Heusler LiIrGa2 | DFT-PBEsol | a-axis lattice constant 6.033 Å | D_calc 10.24 g cm⁻³ | mean distance to the closest neighbouring atom 2.612 Å | smallest interatomic separation 2.612 Å [observed: a = 6.032 Å (295 K, powder X-ray diffraction)]
BiSb3Te6, sheet | DFT-PBEsol | a-axis lattice constant 4.260 Å | lattice constant b 7.384 Å | thickness excluding van der Waals radii 7.415 Å